Simulation summary

1. CuZr2Sb3 (P-4m2): HSE06 density of states within about 0.2 eV of the Fermi level 0.283 states/eV per atom
2. Zr2PbAsTe2 (P-4m2): r²SCAN+rVV10+SOC density of states within about 0.2 eV of the Fermi level 0.352 states/eV per atom
3. TaTi4C5 (I4/m): HSE06 density of states within about 0.2 eV of the Fermi level 0.154 states/eV per atom
4. RuNiGaMg (Pmmm): PBEsol density of states within about 0.2 eV of the Fermi level 0.477 states/eV per atom, mean Fermi velocity 4.234 10⁵ m/s, shear modulus (Hill average) 85.12 GPa, Young's modulus (Hill average) 216.7 GPa, Drude plasma energy (mean over directions) 4.789 eV, resistivity times mean free path, ρλ (mean over directions) 12.57 10⁻¹⁶ Ω m²
5. CaPtGa6 (P4/mmm): optB86b-vdW density of states within about 0.2 eV of the Fermi level 0.298 states/eV per atom
6. hexagonal close-packed Ni, +3% shear strain between [1-100] and [11-20]: r²SCAN density of states within about 0.2 eV of the Fermi level 1.504 states/eV per atom, mean Fermi velocity 2.581 10⁵ m/s, spin polarisation near the Fermi level -80.73 %, largest spin moment on one atom 0.734 μB, energy relative to the unstrained cell 3.502 meV/atom, shear stress 3.570 GPa [experiment: unstrained Ni (Fm-3m): ordered moment = 0.6 μB (for Ni, reduced to saturation at 0 K)]
7. Hf2TiAlC4 (Pmmm): HSE06 density of states within about 0.2 eV of the Fermi level 0.259 states/eV per atom
8. Hf2TaAlC4 (Pmmm): HSE06 density of states within about 0.2 eV of the Fermi level 0.091 states/eV per atom
9. VP4 (C2/c), -2.4% biaxial strain in the (100) plane, other dimensions held: r²SCAN+rVV10 density of states within about 0.2 eV of the Fermi level 0.416 states/eV per atom
10. TiNi5Sb (P4/mmm), on the lattice of TiPd5Sb: PBEsol density of states within about 0.2 eV of the Fermi level 0.631 states/eV per atom
11. La2InGe (Fm-3m): LDA density of states within about 0.2 eV of the Fermi level 0.850 states/eV per atom, mean Fermi velocity 4.181 10⁵ m/s
12. Ba2Au (P-3m1), +3% shear strain between [11-20] and [0001]: r²SCAN+SOC density of states within about 0.2 eV of the Fermi level 0.833 states/eV per atom, mean Fermi velocity 3.991 10⁵ m/s, energy relative to the unstrained cell 0.511 meV/atom, shear stress 0.111 GPa
13. Ni2CuIn (P4/mmm): PBEsol density of states within about 0.2 eV of the Fermi level 0.346 states/eV per atom, shear modulus (Hill average) 71.58 GPa, Young's modulus (Hill average) 187.8 GPa, elastic constant C11 232.1 GPa, elastic constant C12 122.4 GPa, elastic constant C13 141.9 GPa
14. SnGe4 (R3m), -0.8% uniaxial strain along [0001]: PBEsol density of states within about 0.2 eV of the Fermi level 0.052 states/eV per atom, energy relative to the unstrained cell 0.507 meV/atom, uniaxial stress, positive in tension -0.895 GPa
15. CsCl-type ZrZn: PBEsol density of states within about 0.2 eV of the Fermi level 0.278 states/eV per atom, resistivity times mean free path, ρλ (mean over directions) 50.68 10⁻¹⁶ Ω m²
16. Hf3CO2 (Immm), -2% biaxial strain in the (001) plane: r²SCAN density of states within about 0.2 eV of the Fermi level 0.254 states/eV per atom, energy relative to the unstrained cell 13.26 meV/atom, mean in-plane stress, positive in tension -9.373 GPa